Simulation summary

[DFT (PBEsol)] rhombohedral Al4C3 (R-3m), at 15 GPa: mean atomic volume = 11 Å3/atom; vs lab value: Al4C3 (R-3m) at ambient pressure: volume 11.42 Å³/atom (diffraction)
[r2SCAN+D3(BJ)] cubic K₃Bi, at the lattice parameters of K₃Sb: electron band mass = 0.12 m0
[BLYP+SOC] tantalum titanium carbide (TaTiC) (P3m1): mean atomic volume = 14 Å3/atom
[DFT (PBE)] TiTaN2 (P-6m2): mean atomic volume = 10 Å3/atom
[GFN1-xTB (tight binding)] GeC (R3̄m), (0001) biaxial strain, ε = -1.2%: strain-induced change in total energy = 4.052 meV atom⁻¹, avg. in-plane stress (+ = tension) = -4.287 GPa
[DFT (PBE)] NaNbO3 (R3c): mean atomic volume = 12 Å3/atom; vs lab value: volume 11.93 Å³/atom (84 K, diffraction)
[rSCAN] Ca₂SeS (P4/mmm) (remark: doubtful: it includes the strain energy of another functional's geometry): ΔE_mix vs. Fm3̄m CaS and Fm3̄m CaSe = 16.61 meV atom⁻¹
[PBE+D3(BJ)] rock-salt BaTe, uniaxially strained by +0.75% along [001]: strain-induced change in total energy = 0.547 meV atom⁻¹, stress along the uniaxial loading direction (positive for tension) = 0.553 GPa
[DFT (PBEsol)] In2AlN3 (P-3m1), -1.2% uniaxial strain along [0001]: electron band mass = 0.14 m0
[DFT (PBEsol)] AlB2-type MoB₂, at 16 GPa: volumetric change = -4.466 %
[DFT (PBEsol)] titanium tantalum niobium carbide (Ti₂TaNbC₄) (P4/mmm): second-order elastic constant C33 = 682.6 GPa, second-order elastic constant C44 = 191.7 GPa, ν (Hill average) = 0.205, polycrystalline longitudinal elastic wave velocity v_l = 8.508 km s⁻¹, transverse acoustic velocity v_T in polycrystalline form = 5.183 km s⁻¹, elastic Debye temperature θ_D = 778.9 K
[DFT (PBEsol)] NaNCO (R3m): electron band mass = 0.65 m0
[AM05] calcium iridium silicide (CaIrSi₃) (I4mm): mean atomic volume = 17 Å3/atom
[DFT (PBEsol)] hcp Os, under biaxial strain of +1.6% in the (0001) plane, other dimensions fixed: ρ(300 K) = 8 uOhm cm; vs lab value: unstrained Os (P63/mmc): resistivity 9.1 μΩ cm (295 K, residual resistivity subtracted)
[MEAM (force field)] Pt₂Al₃ intermetallic (P3̄m1), uniaxially strained by -0.5% along [0001]: strain-induced change in total energy = 0.309 meV atom⁻¹, stress along the uniaxial loading direction (positive for tension) = -1.244 GPa
[r2SCAN meta-GGA] barium mercury oxide (BaHgO₂) (R3̄m), (0001) biaxial strain, ε = -1.5%: ε_zz (z normal to the (0001) plane) = 0.972 %